Calculated properties

cesium potassium copper arsenide (CsK2Cu3As2) [R-3m, no. 166] was studied in PET-OMat-S (machine-learned potential), where its elastic stiffness constant C44 equals 14.78 GPa, its Γ-point frequency of the computational cell's topmost phonon branch equals 277.8 cm⁻¹, its formation energy referenced to the R-3m phases of K3Cu3As2 and Cs3Cu3As2 equals -15.24 meV per atom, its Poisson's ratio (Voigt–Reuss–Hill average) equals 0.294, its aggregate compressional wave velocity V_P equals 2.972 km s⁻¹ and its transverse elastic wave velocity in the polycrystal equals 1.605 km s⁻¹.
Measurements on unstrained CrO2 (P42/mnm) find a highest zone-centre phonon of 682 cm⁻¹ (polarized Raman spectroscopy). chromium dioxide [Fm-3m, no. 225] (on the lattice of WO2) was studied in r²SCAN (remark: without LO-TO splitting), where its ω_max(Γ) equals 508 cm⁻¹.
Within GGA-PBEsol, FeRhPt4 intermetallic [Amm2, no. 38] is found to have a K_0 of 262 GPa.
Within GGA-PBEsol, Y3GeTeSe [C2, no. 5] is found to have a cell volume per atom of 25.4 Å³/atom.
Within SG4, magnesium cadmium zinc sulfide (Mg2CdZnS4) [R3m, no. 160] is found to have a calculated min. direct gap of 1.263 eV.
AgInC4N4 [P-43m, no. 215] (at 6 GPa) was studied in B3PW91, where its calculated min. direct gap equals 5.937 eV.
LiCdPSe4 [I-4] was studied in GGA-PBEsol (remark: without LO-TO splitting), where its ω_max(Γ) equals 429 cm⁻¹.
Pb5C4Ge [I-4m2, no. 119] was studied in AM05, where its calculated electronic band gap equals 0.00 eV.
Within r²SCAN, MgMoN2 [P63/mmc] (+6.75% shear strain between [0001] and [11-20]) (remark: without LO-TO splitting) is found to have an ω_max(Γ) of 813 cm⁻¹.
Experimentally, unstrained ZrGeO4 (I41/a) has a volume of 10.41 Å³/atom (diffraction). zirconium germanate [Cmmm, no. 65] (-1.5% uniaxial strain along [100]) was studied in rigid-ion Morse (force field), where its cell volume per atom equals 11.0 Å³/atom.
Within SevenNet-l3i5 (machine-learned potential), Ti2W2Co2CuPt [Fmmm, no. 69] (remark: doubtful: it relaxed to a cell whose proportions differ from the given one's by over 8%) is found to have a Hill-averaged shear modulus G_H of 67.78 GPa, a Young's modulus E in the Hill approximation of 185.3 GPa, a Γ-point frequency of the computational cell's topmost phonon branch of 261.5 cm⁻¹, a formation energy referenced to the Pmmm phases of TiWCoPt and TiWCoCu of -3.561 meV per atom, a Poisson's ratio (Voigt–Reuss–Hill average) of 0.367 and an aggregate compressional wave velocity V_P of 5.060 km s⁻¹.
NaAsSe3 [C2/m, no. 12] was studied in GGA-PBEsol (remark: without LO-TO splitting), where its ω_max(Γ) equals 273 cm⁻¹.
Experiment gives CsAs (P-62m) a volume of 37.44 Å³/atom (diffraction). Within PET-OMat-S (machine-learned potential), cesium arsenide (CsAs) [Cmcm, no. 63] is found to have a cell volume per atom of 39.8 Å³/atom.
Within vdW-DF, Hf3TaN [Pm-3m] is found to have a formation energy of -0.75 eV/atom.
In5AsP2SO2 [Pmm2, no. 25] was studied in GGA-PBEsol, where its formation energy equals -0.50 eV/atom.
Within r²SCAN, rubidium thallium fluoride (Rb4TlF5) [I4, no. 79] is found to have a harmonic mean of the directional hole effective masses of 1.691 m₀.